Computed values

At the r2SCAN+U level, thortveitite-type Mn2P2O7 (space group C2/m) shows a spin moment per Mn atom of 4.26 μB.

According to LDA, Mn3Sn (space group P63/mmc) has a spin moment per Mn atom of 1.59 μB. Experiment gives it an ordered moment of 3 μB (hexagonal, AB-stacked breathing kagome, for Mn, neutron diffraction).

At the vdW-DF3-opt2 level, α-manganese sulfide (space group Fm-3m, cubic) shows a spin moment per Mn atom of 4.02 μB. Experimentally, it has an ordered moment of 5 μB (α, for Mn, low temperature, neutron diffraction).

According to r²SCAN, MnNi (space group P4/mmm, tetragonal) has a spin moment per Mn atom of 3.78 μB and a spin moment per Ni atom of 1.01 μB. As measured, MnNi (CuAu (L1_0) type, P4/mmm) has an ordered moment of 4 μB (for Mn, 77 K, neutron diffraction).

According to r2SCANh, half-Heusler MnPtSn (space group F-43m) has a spin moment per Mn atom of 4.30 μB. Experimentally, it has an ordered moment of 3.52 μB (cubic half-Heusler, for Mn, 2 K, powder neutron diffraction).

According to PBE+U, manganosite (manganese(II) oxide) has a spin moment per Mn atom of 4.27 μB. When MnO (Fm-3m) is measured, the ordered moment is 4.892 μB (rocksalt with rhombohedral distortion below the Neel temperature, for Mn).

According to HSE, cubic elpasolite Cs2KMnF6 has a spin moment per Mn atom of 3.30 μB.

At the rev-vdW-DF2 level, manganese phosphorus triselenide (space group R-3, rhombohedral) shows a spin moment per Mn atom of 4.15 μB. When MnPSe3 (R-3) is measured, the ordered moment is 3.6 μB (for Mn, 1.5 K, neutron powder diffraction).